{"formula": "In", "sg": "R-3m", "case": "(0001) surface, 22.7 Å film", "xc": "PBEsol", "remark": "doubtful: it includes the strain energy of another functional's geometry", "E_surf [J m-2]": 0.41, "lab value": "In (I4/mmm): mean surface energy 0.63 J/m² (generally measured just below the melting point)"}
{"formula": "PdPtBr2Cl2", "case": "ultrathin sheet", "xc": "SevenNet-0 (machine-learned potential)", "remark": "doubtful: it relaxed to a cell whose proportions differ from the given one's by over 8%", "formation enthalpy [eV/atom]": -0.43}
{"formula": "NaZn2Ga2", "sg": "I4/mmm", "case": "(100) surface, 7.9 Å film", "xc": "PBEsol", "WF [eV]": 3.48}
{"formula": "ZrTi3Si4", "sg": "Cmc21", "case": "nickel substituting for silicon (site 3 of 3), 1 out of 16", "xc": "AM05", "D(E) averaged from about 0.4 eV below to about 0.4 eV above E_F [states/eV per atom]": 0.513}
{"formula": "In2PAs(11-20) surface", "sg": "R3m", "case": "slab thickness = 8.6 Å", "xc": "PBE+D3(BJ)", "computed lowest direct bandgap [eV]": 1.135}
{"formula": "SnGe2O6", "sg": "C2/c", "case": "gallium substituting for tin, 1 out of 4", "xc": "r²SCAN", "energy of substitution [eV]": 1.90}
{"formula": "MgZnO2(11-20) surface", "sg": "R3m", "case": "slab thickness = 4.9 Å", "xc": "r²SCAN", "E_vac − E_VBM [eV]": 5.73}
{"formula": "HfZrS3Se", "sg": "P3m1", "case": "neutral interstitial oxygen atom, 24-site supercell, all Δμ = 0 relative to the elemental phases", "xc": "r²SCAN+rVV10", "remark": "doubtful: it includes the strain energy of another functional's geometry", "formation energy E_f [eV]": -1.26}
{"formula": "PdCdO3(010) surface", "sg": "Cc", "case": "slab thickness = 14.2 Å", "xc": "SevenNet-l3i5+D3(BJ) (machine-learned potential)", "E_surf [J m-2]": 0.61}
{"formula": "V3MoO8", "sg": "Immm", "xc": "LAK", "magnetic moment [Bohr magnetons per atom]": 0.42}
{"formula": "GST-225(010) surface", "sg": "Cm", "case": "slab thickness = 9.0 Å", "xc": "PBEsol", "WF [eV]": 4.64, "lab value": "Ge2Sb2Te5 (metastable rock salt, Fm-3m): work function 5.1 eV (film, (111) face, laser photoemission)"}
{"formula": "Zn2NCl", "sg": "P3m1", "case": "ultrathin sheet, 3L", "xc": "LDA", "computed bandgap energy [eV]": 0.00, "lab value": "bulk Zn2NCl (Pna21): band gap 3.21 eV"}
{"formula": "lanthanum oxyselenide", "sg": "C2/m", "case": "ε_biaxial = +1%, strain plane (10-10)", "xc": "PBEsol", "lattice constant a [Å]": 6.945, "b-axis length [Å]": 4.086, "unit-cell parameter c [Å]": 7.164}
{"formula": "In3AlAs4(010) surface", "sg": "Cm", "case": "slab thickness = 8.4 Å", "xc": "HSE06@PBE", "computed lowest direct bandgap [eV]": 1.739}
{"formula": "bcc iron(111) surface", "case": "slab thickness = 8.2 Å", "xc": "PBE", "E_surf [J m-2]": 2.76, "lab value": "Fe (Im-3m): mean surface energy 2 J/m²"}
{"formula": "Nb3S3TeSe2", "case": "ultrathin sheet", "xc": "r²SCAN", "formation enthalpy [eV/atom]": -1.00}
{"formula": "Hf3S4Se2", "case": "sheet", "xc": "PBE", "E_vac − E_VBM [eV]": 5.97}
{"formula": "hexagonal diamond silicon(0001) surface", "sg": "P63/mmc", "case": "slab thickness 19.1 Å, H-passivated", "xc": "HSE06", "computed bandgap energy [eV]": 1.23, "lab value": "bulk Si (4-layer polytype, P63/mmc): band gap 1.2 eV (optical transmission)"}
{"formula": "L12 AgAu3", "xc": "PBEsol", "bulk modulus [GPa]": 161}
{"formula": "Hf3S5Se", "sg": "Cm", "case": "ultrathin sheet, 1L", "xc": "PET-OMat-S+D3(BJ) (machine-learned potential)", "formation enthalpy [eV/atom]": -1.55}
{"formula": "B20 nickel monosilicide(001) surface", "sg": "P213", "case": "slab thickness = 4.5 Å", "xc": "PET-OMat-S (machine-learned potential)", "E_surf [J m-2]": 0.93}
{"formula": "AlInN2", "sg": "P4/mmm", "xc": "PBE", "alloy formation enthalpy from the Fm-3m parent compounds AlN and InN [meV/atom]": 296.4}
{"formula": "CaPbZrHfO6", "sg": "R3m", "xc": "r²SCAN", "formation enthalpy [eV/atom]": -3.18}
{"formula": "tin", "case": "(110)-oriented slab, thickness ≈ 10 Å, In substituted for the outermost Sn", "xc": "LDA", "D(E) averaged from about 0.2 eV below to about 0.2 eV above E_F [states/eV per atom]": 0.546}